{"formula": "SnGe2Si2C", "sg": "P1", "xc": "PET-OMAD-S (machine-learned potential)", "volume [Å3/atom]": 18.9}
{"formula": "BaO4Br2", "sg": "Ccce", "xc": "vdW-DF-C09", "volume [Å3/atom]": 18.0}
{"formula": "W3HfTa", "sg": "I4mm", "xc": "PBEsol", "volume [Å3/atom]": 16.9}
{"formula": "FeAuO2", "sg": "R-3m", "xc": "HSE06", "volume [Å3/atom]": 12.5}
{"formula": "K3CsH4", "sg": "I4/mmm", "xc": "CHGNet 0.3.0 (machine-learned potential)", "volume [Å3/atom]": 24.7}
{"formula": "VCu3S3Se", "sg": "R3m", "xc": "HSE06", "volume [Å3/atom]": 20.9}
{"formula": "SiGe7", "sg": "P-4m2", "xc": "LDA", "volume [Å3/atom]": 22.2}
{"formula": "Si6CGe5", "sg": "C2", "xc": "PBEsol", "volume [Å3/atom]": 18.9}
{"formula": "Ga2AlZr6C3", "sg": "C2/m", "xc": "BEEF-vdW", "volume [Å3/atom]": 17.2}
{"formula": "K2LiScI2Br4", "sg": "I4/m", "case": "+1.5% biaxial strain in the (110) plane", "xc": "r²SCAN", "volume [Å3/atom]": 32.7}
{"formula": "HfZrBa2O6", "sg": "Fm-3m", "xc": "PET-OMat-S (machine-learned potential)", "volume [Å3/atom]": 15.0}
{"formula": "chalcopyrite AgAlS2", "sg": "I-42d", "xc": "PBEsol+D3(BJ)", "volume [Å3/atom]": 20.4, "experiment": "volume 20.80 Å³/atom (diffraction)"}
{"formula": "NbCoO3", "sg": "R-3", "xc": "r2SCAN+rVV10", "remark": "not the ground state", "volume [Å3/atom]": 10.9}
{"formula": "α-tin", "case": "-0.8% [001] uniaxial strain", "xc": "r²SCAN", "volume [Å3/atom]": 35.3, "experiment": "unstrained Sn (Fd-3m): volume 34.19 Å³/atom (diffraction)"}
{"formula": "SiC (silicon carbide)", "sg": "Imm2", "case": "biaxially strained by -1.5% in the (001) plane", "xc": "PBEsol", "volume [Å3/atom]": 11.0, "experiment": "unstrained SiC (27-layer polytype, R3m): volume 10.34 Å³/atom (diffraction)"}
{"formula": "MgNa2SnSSe3", "sg": "Cm", "xc": "r²SCAN", "volume [Å3/atom]": 28.8}
{"formula": "Zn4MgSeTe4", "sg": "R3m", "xc": "WC", "volume [Å3/atom]": 27.8}
{"formula": "Y2CoPtC", "sg": "P4/mmm", "xc": "PET-OMat-S (machine-learned potential)", "volume [Å3/atom]": 17.7}
{"formula": "GaScN2", "sg": "R-3m", "case": "+0.8% [11-20] uniaxial strain", "xc": "r²SCAN", "volume [Å3/atom]": 10.5}
{"formula": "beta-Cu2HgI4", "sg": "I-42m", "case": "-3% uniaxial strain along [001]", "xc": "MACE-MPA-0+D3(BJ) (machine-learned potential)", "volume [Å3/atom]": 31.9, "experiment": "unstrained Cu2HgI4 (I-42m): volume 32.45 Å³/atom (diffraction)"}
{"formula": "Sn2AuSb", "sg": "R-3m", "case": "biaxially strained by +2% in the (0001) plane", "xc": "PBEsol", "volume [Å3/atom]": 25.3}
{"formula": "PbCa3Se4", "sg": "Pmmm", "xc": "PET-OMat-S (machine-learned potential)", "volume [Å3/atom]": 27.6}
{"formula": "YRuCu", "sg": "Imma", "case": "+1% biaxial strain in the (001) plane", "xc": "PET-OMat-S (machine-learned potential)", "volume [Å3/atom]": 17.3}
{"formula": "Cd2Si2PSbAs2", "sg": "C2", "case": "+1% uniaxial strain along [010]", "xc": "mBEEF", "volume [Å3/atom]": 24.7}
{"formula": "Al4InAs2P3", "sg": "R3m", "xc": "PBEsol", "volume [Å3/atom]": 22.3}
{"formula": "BaZnO2", "sg": "Cmcm", "case": "-1% biaxial strain in the (010) plane", "xc": "HSE06", "volume [Å3/atom]": 15.3, "experiment": "unstrained BaZnO2 (P3121): volume 16.84 Å³/atom (diffraction)"}
{"formula": "InLi4La", "sg": "Cmmm", "xc": "SOGGA", "volume [Å3/atom]": 21.6}
{"formula": "ZnCdAl2As2O2", "sg": "P21", "xc": "HSE06", "volume [Å3/atom]": 17.7}
{"formula": "RbKH2F4", "sg": "I422", "case": "under 4 GPa pressure", "xc": "HSE06", "volume [Å3/atom]": 13.3}
{"formula": "ZnHg3CdTe5", "sg": "R3m", "xc": "Stillinger-Weber (force field)", "volume [Å3/atom]": 32.6}
{"formula": "TiVSiC3", "sg": "P3m1", "case": "under 1.5 GPa pressure", "xc": "HSE06", "volume [Å3/atom]": 11.4}
{"formula": "Al3ZnTi2", "sg": "P6_3/mmc", "xc": "r2SCAN+D3(BJ)-ATM+SOC", "volume [Å3/atom]": 15.3}